First-principles data

ordered Sn0.25Ge0.125Si0.625 in P-42m, no. 111, Ga-on-Ge substitution (Ga_Ge), 1-in-4 replacement / r2SCAN / lattice constant a 5.735 Å / lattice constant c 5.781 Å / mean distance from the doped site to its 4 nearest neighbours 2.433 Å / change in volume per atom 0.019 %
Hf5CN4 in R-3m, no. 166, neutral H interstitial (H_i), calculated in a cell of 30 atoms / PBE / density of states within about 0.4 eV of the Fermi level 0.250 states/eV per atom
CuAl in P4/mmm, no. 123, (110) surface, 4.1 Å slab / PBE / mean distance to the nearest neighbour 2.589 Å / distance between the film's outermost nuclei 2.097 Å / shortest distance between two atoms 2.589 Å
ordered In0.5Ga0.5N in P3m1, no. 156, neutral N vacancy (V_N) (next to 1 Ga and 3 In), calculated in a cell of 36 atoms / PBE+D3(BJ) / calculated widest gap near the Fermi level 1.186 eV / calculated gap between filled and empty levels 0.000 eV; vs measured: In0.5Ga0.5N (alloy, wurtzite, P63mc): band gap = 1.75 eV (film, 295 K, optical absorption)